Computed values

magnesia, +4.5% [001]/[110] shear strain by r2SCAN+D3(BJ) => E_strain 9.222 meV per atom, shearing stress 7.174 GPa
polar orthorhombic hafnium dioxide (space group Pca2₁, no. 29), +1% [100] uniaxial strain, lateral dimensions fixed by HSE06 => theoretical E_g 6.1 eV; vs measured: unstrained HfO2 (phase not stated): band gap = 5.6 eV
zircon-type LuVO4 (space group I41/amd), at 6 GPa by LDA => theoretical smallest valence-to-conduction band gap at the same k-point 2.945 eV; vs measured: LuVO4 (I41/amd) at ambient pressure: band gap = 3.8 eV (single crystal)
orthorhombic RuPdInGa (space group Pmmm, no. 47) by HISS => density of states within about 0.2 eV of the Fermi energy 0.258 states/eV per atom, Fermi velocity averaged over the Fermi surface 6.675 10⁵ m/s
rhombohedral LiAl₂NbO₆ (space group R3, no. 146) by r2SCAN => ε(0) 15
TaHfWMo (space group P4mm) by HSE06 => lowest Γ-point phonon frequency excluding acoustic modes (imaginary reported as negative) 90.91 cm^-1
cubic MoNiAl₂ (space group Fm3̄m, no. 225), biaxial ε_∥ = +3%, (001) plane by MACE-MPA-0 (machine-learned potential) (remark: without LO-TO splitting) => highest optical phonon frequency at Γ 320 cm^-1
CsRbK2Se2 (space group P4mm) by r2SCAN+D3(BJ) => lowest Γ-point phonon frequency excluding acoustic modes (imaginary reported as negative) 42.16 cm^-1, relative permittivity ε_r (electronic contribution, averaged over directions) 3.448, orientationally averaged refractive index in the long-wavelength limit 1.857, optical birefringence (extraordinary minus ordinary) 0.035
monoclinic HfSn₂S₄Se₂ (space group Cm, no. 8), biaxial ε_∥ = +1.2%, (001) plane by PBEsol0 => theoretical E_g 1.8 eV
orthorhombic In₃AlP₃As (space group Amm2, no. 38), biaxial ε_∥ = -1.2%, (010) plane by PBEsol (remark: doubtful) => ε(0) 13
orthorhombic SnPtS₄ (space group Imma, no. 74) by r2SCAN0 => theoretical E_g 2.5 eV
orthorhombic MgNi₂Sb (space group Immm, no. 71) by HSE06 => average volume per atom 14 Å³ per atom; vs measured: MgNi2Sb (Fm-3m): volume = 13.84 Å³/atom (diffraction)
orthorhombic Y₂Ni₂Ga (space group Immm, no. 71), biaxial ε_∥ = -0.75%, (001) plane by HSE06 (remark: without LO-TO splitting) => highest optical phonon frequency at Γ 210 cm^-1
monoclinic Pb₂Zn₂S₃Te (space group Pm, no. 6) by LDA => electron effective mass m* 0.40 m_e
GeSiO4 (space group Cmmm) by r2SCAN => lowest Γ-point phonon frequency excluding acoustic modes (imaginary reported as negative) 195.8 cm^-1, mean phonon thermal conductivity κ_ph at a temperature of 300 K 52.30 W/mK, κ_l,avg (300 K, no isotope scattering) 54.74 W/mK
CoPS (space group Pmn21) by PET-OMat-S (machine-learned potential) => average volume per atom 14 Å³ per atom
trigonal GaBNP (space group P3m1, no. 156), biaxial ε_∥ = -3.6%, (0001) plane by PBEsol (remark: without LO-TO splitting) => highest optical phonon frequency at Γ 927 cm^-1
cubic GaY₂Ag (space group Fm3̄m, no. 225), same cell size and shape as MgY₂Ag by SCAN => density of states within about 0.2 eV of the Fermi energy 0.594 states/eV per atom, Fermi velocity averaged over the Fermi surface 3.753 10⁵ m/s
monoclinic ZrTiSe₆ (space group Pm, no. 6) by r2SCAN+D3(BJ) => formation energy from the elements -1.1 eV atom⁻¹
monoclinic Mg₂Li (space group C2/c, no. 15) by HISS => theoretical E_g 0.0 eV
tetragonal PdPtAgGa (space group I4/mmm, no. 139), biaxial ε_∥ = -2%, (001) plane by r2SCAN => out-of-plane strain normal to (001) 2.855 %
rhombohedral Sc₂GeTe (space group R3̄m, no. 166) by PBEsol => formation energy from the elements -1.1 eV atom⁻¹
Ti3GaN (space group P4/mbm) by PET-OMat-S (machine-learned potential) => average volume per atom 14 Å³ per atom
tetragonal B₃As₂Sb (space group I4̄m2, no. 119), +4.5% [001]/[110] shear strain by HSE03 => theoretical smallest valence-to-conduction band gap at the same k-point 1.259 eV